Calculated properties

Calculations on LuPd3 (space group Pm-3m) with GGA-PBEsol yield a ΔEf of -0.89 eV per atom.
With r2SCAN+D3, Reuss's bound, as under hydrostatic pressure, we obtain for dwornikite (NiSO₄·H₂O) a bulk modulus B0 of 68 GPa. Measurements on NiSO4·H2O (C2/c) find a bulk modulus of 60 GPa (monoclinic kieserite type (alpha), high-pressure crystallography).
With PBE0, we obtain for Se₅SnSr₂ (space group P2₁2₁2) an atomic volume of 27.7 Å^3/atom. In experiments on Se5SnSr2 (P21212), the volume is 26.99 Å³/atom (293 K, diffraction).
With PBE0, we obtain for UO2 (space group Fm-3m) a ΔEf of -3.85 eV per atom. As measured, it has a formation enthalpy of -1085 kJ/mol (cubic, 298 K).
Calculations on ErFeO3 (space group Pnma) with DFT-LDA (remark: 4f moments left out) yield a net magnetic moment μ of 0.20 μB/atom.
Calculations on MgS (magnesium sulphide) (space group F4̄3m) with vdW-DF3-opt2 yield a ΔEf of -1.51 eV per atom. In the lab, MgS (rock-salt, Fm-3m) shows a formation enthalpy of -351 kJ/mol (298 K).
Calculations on D03 Fe₃Ga (space group Fm3̄m) with vdW-DF3-opt2 yield a spin magnetic moment of Fe of 2.41 Bohr magnetons. In experiments on Fe3Ga (Fm-3m), the ordered moment is 1.7 μB (for Fe).
With PBE0, we obtain for CsGeSe₄Sm (space group P2₁2₁2₁) a unit-cell edge length a of 6.836 Å, a cell parameter along the b axis of 7.133 Å and a c lattice constant of 18.684 Å. As measured, CsGeSe4Sm (P212121) has a = 6.707, b = 7.067, c = 18.334 Å (298 K, diffraction, on the paper's own axes).
Calculations on Cl₇Nb₃Se₅ (space group P2₁/m) (lattice parameters and atomic positions from r2SCAN+rVV10) with LC-ωPBE yield a calculated smallest valence-to-conduction band separation at the same k-point of 6.99 eV. Measurements on it find a band gap of 1.49 eV (monoclinic, 300 K).
With optB86b-vdW, we obtain for rock-salt CaO (space group Fm-3m) a ΔEf of -3.21 eV per atom. Measurements on it find a formation enthalpy of -634.3 kJ/mol (rock-salt, 298 K).
Calculations on B1 lanthanum phosphide with PBE0 yield an atomic volume of 27.8 Å^3/atom. As measured, it has a volume of 27.18 Å³/atom (diffraction).
Calculations on phenacite-type lithium tungsten oxide with BLYP yield a ΔEf of -2.50 eV per atom. In experiments on it, the formation enthalpy is -1603.7 kJ/mol (hexagonal, 298 K).
With AM05, we obtain for TmNi₂B₂C (thulium nickel borocarbide) (space group I4/mmm) a unit-cell edge length a of 3.452 Å and a c lattice constant of 10.391 Å. Measurements on it find a = 3.487, c = 10.586 Å (295 K, neutron diffraction).
Calculations on half-Heusler CdLiP (space group F4̄3m) with BEEF-vdW yield a ΔEf of -0.47 eV per atom.
Calculations on UB4 (space group P4/mbm) with revPBE (remark: in its own antiferromagnetic order) yield a net magnetic moment μ of 0.00 μB/atom.
Calculations on otavite (cadmium carbonate) (space group R3̄c) with optB88-vdW yield an elastic stiffness coefficient c33 of 99.5 GPa, an elastic stiffness coefficient c44 of 34.4 GPa and an elastic stiffness coefficient c66 of 44.0 GPa.
With optB86b-vdW, we obtain for Li2EuGeS4 (space group I-42m) an atomic volume of 20.1 Å^3/atom.
With r2SCANh, we obtain for CrF₃ (chromium trifluoride) (space group R3̄c) a ΔEf of -3.21 eV per atom. Experiment gives it a formation enthalpy of -2.88 eV/atom (298 K).
With r2SCAN0, we obtain for Ba₃Bi₂O₉Te (space group P3̄c1) an atomic volume of 16.2 Å^3/atom. Experiment gives it a volume of 16.41 Å³/atom (diffraction).
With vdW-DF2, we obtain for MnP-type chromium arsenide a spin magnetic moment of Cr of 2.61 Bohr magnetons and a spin magnetic moment of As of 0.00 Bohr magnetons. In the lab, it shows an ordered moment of 1.7 μB (MnP type, for Cr, double helical order).
Calculations on BaI₄O₁₂Pd (space group P1) with GGA-PBEsol yield a unit-cell edge length a of 5.794 Å, a cell parameter along the b axis of 7.296 Å, a c lattice constant of 7.913 Å, a unit cell angle ∠(b, c) of 105.23 °, a lattice angle β of 93.67 ° and an angle between the a and b axes of 113.37 °.
With r2SCAN+rVV10, Reuss's bound at 300 K, we obtain for rock-salt CaSe (space group Fm-3m) a bulk modulus B0 of 51 GPa. In experiments on CaSe (Fm-3m), the bulk modulus is 51 GPa (equation of state).
With vdW-DF-cx, we obtain for calcite-type manganese(II) carbonate an atomic volume of 10.1 Å^3/atom. As measured, it has a volume of 10.29 Å³/atom (295 K, diffraction).
Calculations on chalcopyrite zinc tin arsenide with vdW-DF2 yield a bulk modulus B0 of 41 GPa.
With r2SCAN0, we obtain for BrCuSe₃ (space group Pmna) a ΔEf of -0.27 eV per atom.
With GGA-PBE, we obtain for Gd5Si3 (space group P63/mcm) a unit-cell edge length a of 8.587 Å and a c lattice constant of 6.395 Å. When it is measured, a = 8.507 Å (Mn5Si3 type).
With optB86b-vdW, we obtain for CsCl-type CoHf a net magnetic moment μ of 0.00 μB/atom.
With B3LYP, we obtain for Ag2WO4 (space group Pnn2) an atomic volume of 15.0 Å^3/atom.
With r2SCANh, we obtain for Heusler AlNi₂Ta a ΔEf of -0.49 eV per atom.
With vdW-DF-cx, we obtain for PRbSe₆ (space group Pca2₁) an atomic volume of 27.8 Å^3/atom. In experiments on it, the volume is 28.92 Å³/atom (293 K, diffraction).
With rVV10, we obtain for full-Heusler Co₂MnSn a spin magnetic moment of Co of 1.02 Bohr magnetons and a spin magnetic moment of Mn of 3.09 Bohr magnetons. Experimentally, Co2MnSn (Fm-3m) has an ordered moment of 0.75 μB (L2_1, for Co) and an ordered moment of 4 μB (L2_1, for Mn).
With BEEF-vdW, with its ensemble's spread, we obtain for CoGa₃ (space group P4₂/mnm) a ΔEf of -0.20 eV per atom. Measurements on it find a formation enthalpy of -117.6 kJ/mol (powder, 298 K, direct synthesis calorimetry).